compound	symmetry	system	experiment	method	remark	result
wurtzite ZnTe	P6<sub>3</sub>mc, hexagonal	-	ZnTe (F-43m): Poisson's ratio 0.3, longitudinal speed of sound 3.8 km/s (298 K), Debye temperature 225.3 K (from elastic constants, ultrasonic elastic constants at low temperature)	SevenNet-l3i5 (machine-learned potential)	-	elastic stiffness coefficient c<sub>44</sub> 15.88 GPa; ν<sub>H</sub> 0.316; polycrystalline longitudinal elastic wave velocity v<sub>l</sub> 3.565 km/s; S-wave velocity of the polycrystalline material 1.849 km/s; Debye temperature from elastic wave velocities 199.0 K
tetragonal MnFe<sub>2</sub>Ni<sub>3</sub>	P4/mmm, tetragonal	-	-	MACE-MPA-0 (machine-learned potential)	-	elastic stiffness coefficient c<sub>44</sub> 119.3 GPa; ν<sub>H</sub> 0.265; polycrystalline longitudinal elastic wave velocity v<sub>l</sub> 5.500 km/s; S-wave velocity of the polycrystalline material 3.111 km/s; Debye temperature from elastic wave velocities 456.4 K
tetragonal ordered GaP<sub>0.5</sub>As<sub>0.25</sub>Sb<sub>0.25</sub>	P-42m, tetragonal	at the lattice parameters of In<sub>4</sub>P<sub>2</sub>AsSb	-	PBE	doubtful	elastic stiffness coefficient c<sub>44</sub> 27.66 GPa; ν<sub>H</sub> 0.006; polycrystalline longitudinal elastic wave velocity v<sub>l</sub> 3.673 km/s; S-wave velocity of the polycrystalline material 2.589 km/s; Debye temperature from elastic wave velocities 270.3 K
fcc Pd	-	-	C44 72 GPa (fcc, 300 K), Poisson's ratio 0.39 (296 K, annealed), longitudinal speed of sound 4.68 km/s (polycrystal), transverse speed of sound 1900 m/s (fcc), Debye temperature 271 K (calorimetric, limit T to 0 K)	r2SCAN	-	elastic stiffness coefficient c<sub>44</sub> 64.83 GPa; ν<sub>H</sub> 0.393; polycrystalline longitudinal elastic wave velocity v<sub>l</sub> 4.517 km/s; S-wave velocity of the polycrystalline material 1.900 km/s; Debye temperature from elastic wave velocities 259.8 K
fluorite-type PtAl<sub>2</sub>	Fm-3m, cubic	-	-	PBE	-	elastic stiffness coefficient c<sub>44</sub> 43.94 GPa; ν<sub>H</sub> 0.364; polycrystalline longitudinal elastic wave velocity v<sub>l</sub> 4.792 km/s; S-wave velocity of the polycrystalline material 2.213 km/s; Debye temperature from elastic wave velocities 285.5 K
trigonal ordered HgS<sub>0.5</sub>Te<sub>0.5</sub>	P3m1, trigonal	-	-	PBE	doubtful	elastic stiffness coefficient c<sub>44</sub> 10.99 GPa; ν<sub>H</sub> 0.367; polycrystalline longitudinal elastic wave velocity v<sub>l</sub> 2.796 km/s; S-wave velocity of the polycrystalline material 1.281 km/s; Debye temperature from elastic wave velocities 134.9 K
Pb3Si3N8	P-6	-	-	MACE-MPA-0+D3(BJ) (machine-learned potential)	-	elastic stiffness coefficient c<sub>44</sub> 28.05 GPa; ν<sub>H</sub> 0.320; polycrystalline longitudinal elastic wave velocity v<sub>l</sub> 4.133 km/s; S-wave velocity of the polycrystalline material 2.128 km/s; Debye temperature from elastic wave velocities 296.2 K
ZnGaAl	P4mm	-	-	PET-MAD-S 1.6 (machine-learned potential)	doubtful: it relaxed to a cell whose proportions differ from the given one's by over 8%	elastic stiffness coefficient c<sub>44</sub> 16.59 GPa; ν<sub>H</sub> 0.375; polycrystalline longitudinal elastic wave velocity v<sub>l</sub> 4.150 km/s; S-wave velocity of the polycrystalline material 1.856 km/s; Debye temperature from elastic wave velocities 242.4 K
trigonal ordered InTe<sub>0.5</sub>Se<sub>0.25</sub>S<sub>0.25</sub>	P3m1, trigonal	-	-	PBE+D3(BJ)	-	elastic stiffness coefficient c<sub>44</sub> 10.15 GPa
trigonal HgCd<sub>2</sub>SeTe<sub>2</sub>	P3m1, trigonal	-	-	Stillinger-Weber (force field)	-	elastic stiffness coefficient c<sub>44</sub> 18.41 GPa
hexagonal Al<sub>3</sub>Nb<sub>3</sub>As<sub>8</sub>	P-6, hexagonal	-	-	PET-OMat-S (machine-learned potential)	-	elastic stiffness coefficient c<sub>44</sub> 3.28 GPa
Ga5PAs3Sb	R3m	-	-	GFN1-xTB (tight binding)	-	elastic stiffness coefficient c<sub>44</sub> 24.73 GPa; ν<sub>H</sub> 0.307; empirically predicted hardness H<sub>V</sub> 3.924 GPa; polycrystalline longitudinal elastic wave velocity v<sub>l</sub> 4.365 km/s; S-wave velocity of the polycrystalline material 2.305 km/s; Debye temperature from elastic wave velocities 263.6 K
L12 TiZn3	Pm-3m	-	-	PBEsol	-	elastic stiffness coefficient c<sub>44</sub> 85.11 GPa; ν<sub>H</sub> 0.311; polycrystalline longitudinal elastic wave velocity v<sub>l</sub> 5.048 km/s; S-wave velocity of the polycrystalline material 2.646 km/s; Debye temperature from elastic wave velocities 362.4 K
trigonal ordered Al<sub>2.5</sub>Ga<sub>0.5</sub>N<sub>2</sub>As	P31m, trigonal	-	-	SevenNet-0 (machine-learned potential)	-	elastic stiffness coefficient c<sub>44</sub> 37.05 GPa; ν<sub>H</sub> 0.335; empirically predicted hardness H<sub>V</sub> 5.373 GPa; polycrystalline longitudinal elastic wave velocity v<sub>l</sub> 6.050 km/s; S-wave velocity of the polycrystalline material 3.014 km/s; Debye temperature from elastic wave velocities 412.9 K
hexagonal Y<sub>5</sub>AlAs<sub>6</sub>	P-6m2, hexagonal	-	-	PET-MAD-S 1.6+D3(BJ) (machine-learned potential)	-	elastic stiffness coefficient c<sub>44</sub> 22.15 GPa; ν<sub>H</sub> 0.381
trigonal K<sub>2</sub>PdC<sub>2</sub>	P-3m1, trigonal	at the lattice parameters of Rb<sub>2</sub>PdC<sub>2</sub>	-	PET-OMAD-S (machine-learned potential)	-	elastic stiffness coefficient c<sub>44</sub> 3.59 GPa; ν<sub>H</sub> 0.288
Fe2CoPt	P4mm	-	-	MACE-MPA-0 (machine-learned potential)	-	elastic stiffness coefficient c<sub>44</sub> 111.1 GPa; ν<sub>H</sub> 0.326; polycrystalline longitudinal elastic wave velocity v<sub>l</sub> 5.054 km/s; S-wave velocity of the polycrystalline material 2.570 km/s; Debye temperature from elastic wave velocities 365.6 K
trigonal CuCo<sub>2</sub>	P-3m1, trigonal	-	-	EAM (force field)	-	elastic stiffness coefficient c<sub>44</sub> 50.93 GPa; ν<sub>H</sub> 0.322; polycrystalline longitudinal elastic wave velocity v<sub>l</sub> 5.122 km/s; S-wave velocity of the polycrystalline material 2.623 km/s; Debye temperature from elastic wave velocities 389.1 K
trigonal SnSi<sub>2</sub>	P3m1, trigonal	-	-	PET-OMat-S (machine-learned potential)	-	elastic stiffness coefficient c<sub>44</sub> 35.85 GPa
half-Heusler HfPtGe	F-43m, cubic	-	-	PBE	-	elastic stiffness coefficient c<sub>44</sub> 77.22 GPa; ν<sub>H</sub> 0.322; polycrystalline longitudinal elastic wave velocity v<sub>l</sub> 4.298 km/s; S-wave velocity of the polycrystalline material 2.201 km/s; Debye temperature from elastic wave velocities 272.2 K
tetragonal ordered LiBa<sub>0.5</sub>Sr<sub>0.5</sub>H<sub>3</sub>	P4/mmm, tetragonal	-	-	PET-MAD-S 1.6 (machine-learned potential)	-	elastic stiffness coefficient c<sub>44</sub> 48.84 GPa
rhombohedral ordered Sn<sub>1.5</sub>Ge<sub>1.5</sub>As<sub>4</sub>	R3, rhombohedral	-	-	PBE	-	elastic stiffness coefficient c<sub>44</sub> 12.88 GPa
Fe2Co5Ni	P4/mmm	-	-	EAM (force field)	-	elastic stiffness coefficient c<sub>44</sub> 104.3 GPa; ν<sub>H</sub> 0.350; polycrystalline longitudinal elastic wave velocity v<sub>l</sub> 5.205 km/s; S-wave velocity of the polycrystalline material 2.498 km/s; Debye temperature from elastic wave velocities 373.6 K
L12 Ag<sub>3</sub>Au	Pm-3m, cubic	-	-	LDA	-	elastic stiffness coefficient c<sub>44</sub> 57.81 GPa; ν<sub>H</sub> 0.383; polycrystalline longitudinal elastic wave velocity v<sub>l</sub> 3.906 km/s; S-wave velocity of the polycrystalline material 1.701 km/s; Debye temperature from elastic wave velocities 226.2 K
tetragonal La<sub>2</sub>PdZn	P4/mmm, tetragonal	-	-	PET-OMat-S (machine-learned potential)	-	elastic stiffness coefficient c<sub>44</sub> 7.35 GPa; ν<sub>H</sub> 0.398; polycrystalline longitudinal elastic wave velocity v<sub>l</sub> 3.041 km/s; S-wave velocity of the polycrystalline material 1.253 km/s; Debye temperature from elastic wave velocities 142.7 K
trigonal ordered CdSe<sub>0.5</sub>Te<sub>0.5</sub>	P3m1, trigonal	-	-	bond-order (force field)	-	elastic stiffness coefficient c<sub>44</sub> 18.58 GPa; ν<sub>H</sub> 0.319; polycrystalline longitudinal elastic wave velocity v<sub>l</sub> 3.394 km/s; S-wave velocity of the polycrystalline material 1.751 km/s; Debye temperature from elastic wave velocities 186.4 K
Hg2ZnS2Se	I-4m2	-	-	PET-OMAD-S (machine-learned potential)	-	elastic stiffness coefficient c<sub>44</sub> 21.11 GPa
trigonal PtS<sub>2</sub>	P-3m1, trigonal	-	-	vdW-DF-cx	-	elastic stiffness coefficient c<sub>44</sub> 52.59 GPa; ν<sub>H</sub> 0.202
trigonal Cd<sub>2</sub>AsCl	P3m1, trigonal	-	-	PET-OMat-S (machine-learned potential)	-	elastic stiffness coefficient c<sub>44</sub> 4.86 GPa; ν<sub>H</sub> 0.348; polycrystalline longitudinal elastic wave velocity v<sub>l</sub> 2.787 km/s; S-wave velocity of the polycrystalline material 1.344 km/s; Debye temperature from elastic wave velocities 142.8 K
fluorite-type AuIn<sub>2</sub>	-	-	-	LDA	-	elastic stiffness coefficient c<sub>44</sub> 24.62 GPa
fcc Ru	-	-	Ru (A3, P63/mmc): Debye temperature 580 K; Ru (P63/mmc): transverse speed of sound 3.93 km/s (single crystal, 295 K); Ru (hcp, P63/mmc): Poisson's ratio 0.251, longitudinal speed of sound 6530 m/s (293 K)	PBE	-	elastic stiffness coefficient c<sub>44</sub> 247.8 GPa; ν<sub>H</sub> 0.249; polycrystalline longitudinal elastic wave velocity v<sub>l</sub> 6.780 km/s; S-wave velocity of the polycrystalline material 3.920 km/s; Debye temperature from elastic wave velocities 541.2 K
cubic ordered AlAs<sub>0.75</sub>P<sub>0.25</sub>	P-43m, cubic	-	-	LDA	-	elastic stiffness coefficient c<sub>44</sub> 55.51 GPa; ν<sub>H</sub> 0.272; empirically predicted hardness H<sub>V</sub> 6.441 GPa; polycrystalline longitudinal elastic wave velocity v<sub>l</sub> 6.271 km/s; S-wave velocity of the polycrystalline material 3.508 km/s; Debye temperature from elastic wave velocities 416.3 K